Q: What does r²SCAN+rVV10 give for Ni?
A: The volume is 10 Å³/atom.
In the lab, it shows a volume of 10.94 Å³/atom (diffraction).

Q: What does optB88-vdW give for SnCd4S3Se2 (R3m, No. 160)?
A: The electron effective mass is 0.18 m_e.

Task: estimate the PET-OMAD-S (machine-learned potential) result for In5Al3P4Sb4 (R3m).
Answer: volume 28 Å³/atom

Q: What does PBEsol give for the Cr-Zn-Ga compound CrZn6Ga6 (C2/m, No. 12)?
A: The volume is 16 Å³/atom.

Task: estimate the LAK result for the silver ruthenium nickel carbide AgRuNi2C (P4/mmm, No. 123) (lattice fixed to that of MgRuNi2C).
Answer: density of states within about 0.2 eV of the Fermi level 0.885 states/eV per atom, spin polarisation near the Fermi level -44.81 % and largest spin moment on one atom 0.255 μB

Q: What does r2SCAN give for Ga4NAs2P (R3m, No. 160) (under 2.5 GPa)?
A: The change in volume is -2.655 %.

Task: estimate the HSE06 result for the calcium chromium nitride Ca2CrN3 (P-1, No. 2).
Answer: calculated smallest direct gap 2.160 eV

Task: estimate the MACE-MPA-0 (machine-learned potential) result for the Li-Mg-Pd-Pb compound LiMgPdPb (F-43m, No. 216).
Answer: shear modulus (Hill average) 24.70 GPa, Young's modulus (Hill average) 64.57 GPa, elastic constant C11 71.83 GPa, elastic constant C12 47.81 GPa, elastic constant C44 39.85 GPa and Poisson's ratio (Hill average) 0.307

Task: estimate the evGW0@PBEsol result for PdTeO3 (P2_1/m, No. 11) (+1% (001) biaxial strain).
Answer: calculated band gap 1.8 eV

Q: What does PBEsol+SOC give for the Fe-Ir compound FeIr3 (Pm-3m, No. 221) (+1.6% uniaxial deformation along [001], cell otherwise fixed)?
A: The magnetic moment is 0.0 μB/atom.

Task: estimate the PBEsol result for the magnesium cobalt silicide Mg2Co2Si (P4/mbm, No. 127) (lattice fixed to that of Mg2Co2Ge).
Answer: density of states within about 0.2 eV of the Fermi level 0.762 states/eV per atom, shear modulus (Hill average) 55.87 GPa, Young's modulus (Hill average) 141.1 GPa, elastic constant C11 176.2 GPa, elastic constant C12 103.8 GPa and elastic constant C13 45.26 GPa

Q: What does r²SCAN+rVV10 give for the titanium palladium nickel silicide Ti2PdNiSi4 (Pm, No. 6) (uniaxial strain ε = -2.4% along [010])?
A: The density of states within about 0.2 eV of the Fermi level is 0.362 states/eV per atom, the energy relative to the unstrained cell is 3.196 meV/atom and the uniaxial stress, positive in tension is -1.940 GPa.